Calculated properties

[DFT (LDA)] LiNi2Sn [Fm-3m]: volume = 12.5 Å³/atom; vs measured: volume = 13.25 Å³/atom (diffraction)
[PET-OMAD-S (machine-learned potential)] CaMg2C3N6 [C2/m]: volume = 11.9 Å³/atom
[DFT (PBEsol)] vacancy-ordered double perovskite cesium tellurium iodide, at 2 GPa: volume = 38.9 Å³/atom
[AM05] GaBAs₂ [R3m], -1.5% uniaxial strain along [0001]: volume = 17.8 Å³/atom
[DFT (LDA)] CsCl-type RhIn [Pm-3m]: volume = 15.9 Å³/atom; vs measured: volume = 16.32 Å³/atom (diffraction)
[PET-OMat-S (machine-learned potential)] Al₂Ti₃HfC₂ [P3m1]: volume = 14.7 Å³/atom
[PET-MAD-S 1.6 (machine-learned potential)] NbTiC [P3m1]: volume = 13.6 Å³/atom
[AM05] rock-salt YSe [Fm-3m]: volume = 23.4 Å³/atom; vs measured: volume = 23.76 Å³/atom (diffraction)
[DFT (PBEsol)] SrGaSnH [P3m1], +3% uniaxial strain along [0001]: volume = 21.7 Å³/atom; vs measured: unstrained SrGaSnH (P3m1): volume = 22.59 Å³/atom (diffraction)
[DFT (r2SCAN)] Li3Sb [Fm-3m]: volume = 17.4 Å³/atom; vs measured: volume = 17.64 Å³/atom (diffraction)
[Stillinger-Weber (force field)] 2H-zinc selenide: volume = 22.8 Å³/atom; vs measured: volume = 22.39 Å³/atom (diffraction)
[DFT (PBEsol)] ordered In₀.₇₅Al₀.₂₅Sb [P4̄3m]: volume = 33.2 Å³/atom
[DFT (LDA)] rhombohedral Sb [R-3m], at 1 GPa: volume = 29.2 Å³/atom; vs measured: Sb (R-3m) at ambient pressure: volume = 30.20 Å³/atom (diffraction)
[DFT (PBEsol)] ordered Li₂Se₀.₅S₀.₅ [R3̄m], 2 + 2 superlattice: volume = 16.3 Å³/atom
[DFT (LDA)] Ga₃P₂As [I4̄m2]: volume = 20.4 Å³/atom
[GFN1-xTB (tight binding)] c-boron arsenide, -1.6% biaxial strain in the (111) plane: volume = 12.7 Å³/atom; vs measured: unstrained BAs (F-43m): volume = 13.63 Å³/atom (diffraction)